Calculated properties

Compound & Space group & Theory & Remark & Result & experiment \\
\hline
zircon-type CrYO$_4$ & - & rVV10 & - & m$_{spin}$(Cr) 0.74 Bohr magnetons & - \\
rock-salt LiH & - & optB86b-vdW & - & rigidity modulus μ of the isotropic aggregate 42.9 GPa; tensile modulus (isotropic) 91.6 GPa; Poisson's ratio (polycrystalline average) 0.0671; stiffness matrix element C11 81.7 GPa; stiffness matrix element C12 12.1 GPa; stiffness matrix element C13 12.1 GPa & shear modulus = 35.6 GPa (powder, ultrasonic pulse-echo), Young's modulus = 78.1 GPa (polycrystal, 298 K, 6Li isotope, ultrasound), Poisson's ratio = 0.089 (polycrystal, 298 K, 7Li isotope, Voigt average of single-crystal constants, ultrasound), C11 = 66.33 GPa (single crystal, 298 K, natural Li isotopes, adiabatic), C12 = 15.4 GPa (single crystal, 298 K, 7Li isotope, adiabatic) \\
chalcopyrite SnZnSb$_2$ & - & revPBE+D3 & - & unit-cell parameter a 6.258 angstrom; cell length c 12.585 angstrom & a = 6.273, c = 12.546 Å (chalcopyrite, 298 K) \\
BaB$_6$ & Pm-3m, #221 & RPBE & - & incompressibility 137 GPa & - \\
CuBiOSe & P4/nmm, #129 & vdW-DF-cx & - & rigidity modulus μ of the isotropic aggregate 35.3 GPa; tensile modulus (isotropic) 93.2 GPa; Poisson's ratio (polycrystalline average) 0.321; stiffness matrix element C11 151 GPa; stiffness matrix element C12 70.9 GPa; stiffness matrix element C13 65.1 GPa & Young's modulus = 78.8 GPa (polycrystal, 298 K, ultrasonic pulse echo), Poisson's ratio = 0.25 \\
cryolite (AlNa$_3$F$_6$) & - & BLYP & of the electrons alone, at long wavelengths & refractive index 1.36; birefringence 0.00168 & refractive index = 1.35 (at 5000 nm), size of the birefringence = 0.001 (cryolite, single crystal, at 589 nm) \\
VNa$_3$B$_6$O$_{13}$ & P2$_1$2$_1$2$_1$, #19 & PBE+D3 & - & formation enthalpy -2.39 eV atom⁻¹ & - \\
zinc-blende CuCl & F-43m & RPBE & - & average volume per atom 21.3 Å3/atom & volume = 19.90 Å³/atom (diffraction) \\
Co4Nb2O9 & P-3c1 & r2SCAN0 & - & average volume per atom 10.7 Å3/atom & volume = 10.96 Å³/atom (diffraction) \\
skutterudite CoAs3 & Im-3 & OFR2 & without LO-TO splitting & highest phonon wavenumber at q = 0 (without LO–TO splitting) 324 cm⁻¹ & - \\
Si & - & RPBE & - & stiffness matrix element C33 149 GPa; stiffness matrix element C44 73.6 GPa; stiffness matrix element C66 73.6 GPa & C33 = 165.7 GPa (single crystal, literature standard; sample axes, axes 1 and 2 not cube axes), C44 = 79.6 GPa (cubic, single crystal, 298 K) \\
jamesonite FePb$_4$Sb$_6$S$_{14}$ & - & BLYP & it relaxed far from the starting structure; of the electrons alone, at long wavelengths & refractive index 3.11; birefringence 0.519 & - \\